DFT results

DFT-PBE run on Mg3SnSi2N6 (space group P31m, No. 157), +1% biaxial strain in the (11-20) plane finished: c = 5.424 angstrom, volumetric mass density = 3.778 g/cc, average nearest-neighbor distance = 1.859 angstrom, shortest Sn–neighbor distance in the first coordination shell = 2.010 angstrom, longest Sn bond length in the first coordination shell = 2.260 angstrom, strain perpendicular to the (11-20) plane = -0.622 %
DFT-PBEsol run on RbLuF4 (space group R-3m, No. 166) finished: c = 21.74 angstrom, volumetric mass density = 5.874 g/cc
DFT-PBEsol run on CdZnS2 (space group P63mc), -1% biaxial strain in the (10-10) plane finished: c = 12.93 angstrom, volumetric mass density = 4.625 g/cc, average nearest-neighbor distance = 2.363 angstrom, shortest S–neighbor distance in the first coordination shell = 2.304 angstrom, longest S bond length in the first coordination shell = 2.500 angstrom, strain perpendicular to the (10-10) plane = 1.033 %
DFT-PBE run on rhombohedral potassium niobate, -0.8% uniaxial strain along [11-20] finished: c = 7.065 angstrom, volumetric mass density = 4.465 g/cc, average nearest-neighbor distance = 2.066 angstrom, shortest O–neighbor distance in the first coordination shell = 1.870 angstrom, longest O bond length in the first coordination shell = 1.908 angstrom, mean lateral strain ε_lat = 0.344 % [expt.: unstrained KNbO3 (perovskite type): density 4.62 g/cm³ (X-ray cell volume)]
DFT-PBEsol run on Sr4MoFe3O12 (space group P4/mmm, No. 123), +3% uniaxial strain along [100] finished: c = 7.590 angstrom, volumetric mass density = 5.763 g/cc, average nearest-neighbor distance = 2.059 angstrom, shortest Mo–neighbor distance in the first coordination shell = 1.909 angstrom, longest Mo bond length in the first coordination shell = 1.913 angstrom, mean lateral strain ε_lat = -0.749 %
DFT-PBEsol run on alpha-copper indium diselenide, +2.4% biaxial strain in the (100) plane finished: c = 11.88 angstrom, volumetric mass density = 5.709 g/cc, average nearest-neighbor distance = 2.467 angstrom, shortest Cu–neighbor distance in the first coordination shell = 2.413 angstrom, longest Cu bond length in the first coordination shell = 2.415 angstrom, strain perpendicular to the (100) plane = -3.279 % [expt.: unstrained CuInSe2 (I-42d): density 5.65 g/cm³ (298 K); unstrained CuInSe2 (I-42d): a = 5.785, c = 11.596 Å (diffraction)]
DFT (r2SCAN) run on PZT 50/50 (Pb2ZrTiO6) (space group I4mm, No. 107), -0.8% biaxial strain in the (001) plane (remark: doubtful) finished: c = 8.487 angstrom, shortest Zr–neighbor distance in the first coordination shell = 1.938 angstrom, longest Zr bond length in the first coordination shell = 2.450 angstrom, strain perpendicular to the (001) plane = 1.458 %
DFT-PBEsol run on δ′-dititanium nitride (space group I4_1/amd, No. 141), -1.5% biaxial strain in the (100) plane finished: c = 8.649 angstrom, volumetric mass density = 5.016 g/cc, average nearest-neighbor distance = 2.019 angstrom, shortest N–neighbor distance in the first coordination shell = 2.018 angstrom, longest N bond length in the first coordination shell = 2.079 angstrom, strain perpendicular to the (100) plane = 0.877 % [expt.: unstrained Ti2N (P42/mnm): density 4.91 g/cm³ (X-ray density); unstrained Ti2N (δ', I41/amd): a = 4.14, c = 8.805 Å (298 K, nominal composition, outside single-phase range)]
DFT-PBE run on RuNiCu (space group I4mm), +1.5% uniaxial strain along [100] finished: c = 10.96 angstrom, volumetric mass density = 9.976 g/cc, average nearest-neighbor distance = 2.544 angstrom, shortest Cu–neighbor distance in the first coordination shell = 2.562 angstrom, longest Cu bond length in the first coordination shell = 2.687 angstrom, mean lateral strain ε_lat = -0.557 %
DFT-PBEsol run on HfCo6Ge3Si3 (space group P-6m2, No. 187), -1.5% uniaxial strain along [11-20] finished: c = 7.654 angstrom, volumetric mass density = 8.754 g/cc, average nearest-neighbor distance = 2.392 angstrom, shortest Co–neighbor distance in the first coordination shell = 2.351 angstrom, longest Co bond length in the first coordination shell = 2.558 angstrom, mean lateral strain ε_lat = 0.336 %
DFT-PBEsol run on Cs6OBr4 (space group R-3c), -0.75% biaxial strain in the (10-10) plane finished: c = 17.09 angstrom, volumetric mass density = 4.150 g/cc, average nearest-neighbor distance = 3.118 angstrom, shortest Cs–neighbor distance in the first coordination shell = 2.842 angstrom, longest Cs bond length in the first coordination shell = 2.853 angstrom, strain perpendicular to the (10-10) plane = 0.581 %
DFT-PBEsol run on Al7Te10 (space group R32, No. 155), +1% biaxial strain in the (10-10) plane finished: c = 18.06 angstrom, volumetric mass density = 4.475 g/cc, average nearest-neighbor distance = 2.612 angstrom, shortest Al–neighbor distance in the first coordination shell = 2.565 angstrom, longest Al bond length in the first coordination shell = 2.687 angstrom, strain perpendicular to the (10-10) plane = -0.545 % [expt.: unstrained Al7Te10 (R32): a = 14.395, c = 17.932 Å (crystal structure determination)]
DFT-PBE run on Sr2RuSnO6 (space group I4/m, No. 87), +1.5% uniaxial strain along [110] (remark: not the ground state) finished: c = 8.161 angstrom, volumetric mass density = 6.128 g/cc, average nearest-neighbor distance = 2.134 angstrom, shortest Ru–neighbor distance in the first coordination shell = 1.973 angstrom, longest Ru bond length in the first coordination shell = 2.064 angstrom, mean lateral strain ε_lat = -0.345 %
DFT-PBEsol run on NiAl (space group R-3m), +0.8% uniaxial strain along [1-100] finished: c = 11.57 angstrom, volumetric mass density = 5.815 g/cc, average nearest-neighbor distance = 2.480 angstrom, shortest Al–neighbor distance in the first coordination shell = 2.480 angstrom, longest Al bond length in the first coordination shell = 2.714 angstrom, mean lateral strain ε_lat = -0.245 % [expt.: unstrained NiAl (Pm-3m): density 5.86 g/cm³]
rev-vdW-DF2 run on CuSnO2 (space group P4mm, No. 99) (remark: doubtful) finished: c = 4.196 angstrom
DFT-PBEsol run on palladium silicide (Pd2Si) (space group P6_3/mmc, No. 194), at 16 GPa finished: c = 5.352 angstrom, volumetric mass density = 10.30 g/cc, average nearest-neighbor distance = 2.468 angstrom, mean distance between the Pd site and its first-shell neighbors = 2.649 angstrom [expt.: Pd2Si (P-62m) at ambient pressure: density 9.59 g/cm³]
DFT-PBEsol run on LiPd (space group P-6m2, No. 187), -1.5% biaxial strain in the (10-10) plane finished: c = 4.080 angstrom, volumetric mass density = 7.120 g/cc, average nearest-neighbor distance = 2.568 angstrom, shortest Pd–neighbor distance in the first coordination shell = 2.568 angstrom, longest Pd bond length in the first coordination shell = 2.753 angstrom, strain perpendicular to the (10-10) plane = 1.063 % [expt.: unstrained LiPd (P-6m2): a = 2.767, c = 4.149 Å (diffraction)]
DFT-PBEsol run on SnSiGe2 (space group R3m, No. 160), +1% biaxial strain in the (10-10) plane finished: c = 20.47 angstrom, volumetric mass density = 4.817 g/cc, average nearest-neighbor distance = 2.473 angstrom, shortest Ge–neighbor distance in the first coordination shell = 2.410 angstrom, longest Ge bond length in the first coordination shell = 2.664 angstrom, strain perpendicular to the (10-10) plane = -0.646 %
DFT-PBEsol run on calcium cyanamide (CaCN2) (space group R-3m, No. 166), +0.5% biaxial strain in the (0001) plane finished: c = 14.74 angstrom, volumetric mass density = 2.307 g/cc, average nearest-neighbor distance = 1.539 angstrom, shortest C–neighbor distance in the first coordination shell = 1.235 angstrom, longest C bond length in the first coordination shell = 1.235 angstrom, strain perpendicular to the (0001) plane = -0.272 % [expt.: unstrained CaCN2 (R-3m): a = 3.701, c = 14.714 Å (diffraction); unstrained CaCN2 (trigonal, R-3m): density 2.29 g/cm³ (293 K)]
DFT (r2SCAN) run on MoPd2NiGe2 (space group P-4m2, No. 115), -1.6% biaxial strain in the (100) plane finished: c = 6.660 angstrom, volumetric mass density = 9.625 g/cc, strain perpendicular to the (100) plane = 2.641 %
DFT-PBE run on Sr2ZrTiO6 (space group I4/m, No. 87), -3% biaxial strain in the (110) plane finished: c = 7.912 angstrom, volumetric mass density = 5.388 g/cc, average nearest-neighbor distance = 2.084 angstrom, shortest Zr–neighbor distance in the first coordination shell = 2.039 angstrom, longest Zr bond length in the first coordination shell = 2.124 angstrom, strain perpendicular to the (110) plane = 2.077 %
DFT-PBE run on C11b tungsten disilicide, -0.75% uniaxial strain along [100] finished: c = 7.877 angstrom, volumetric mass density = 9.759 g/cc, average nearest-neighbor distance = 2.614 angstrom, shortest Si–neighbor distance in the first coordination shell = 2.609 angstrom, longest Si bond length in the first coordination shell = 2.637 angstrom, mean lateral strain ε_lat = 0.146 % [expt.: unstrained WSi2 (MoSi2 type, I4/mmm): a = 3.218, c = 7.896 Å; unstrained WSi2 (tetragonal, I4/mmm): density 9.87 g/cm³ (theoretical density)]
DFT-PBEsol run on LiPtF6 (space group R-3, No. 148) finished: c = 13.50 angstrom, volumetric mass density = 5.361 g/cc, average nearest-neighbor distance = 1.918 angstrom, shortest Pt–neighbor distance in the first coordination shell = 1.905 angstrom, longest Pt bond length in the first coordination shell = 1.905 angstrom [expt.: a = 5.024, c = 13.623 Å]
DFT-PBEsol run on TaNb2Ru9 (space group P-3m1), -2.4% biaxial strain in the (10-10) plane finished: c = 6.513 angstrom, volumetric mass density = 12.74 g/cc, average nearest-neighbor distance = 2.658 angstrom, shortest Nb–neighbor distance in the first coordination shell = 2.658 angstrom, longest Nb bond length in the first coordination shell = 2.748 angstrom, strain perpendicular to the (10-10) plane = 1.926 %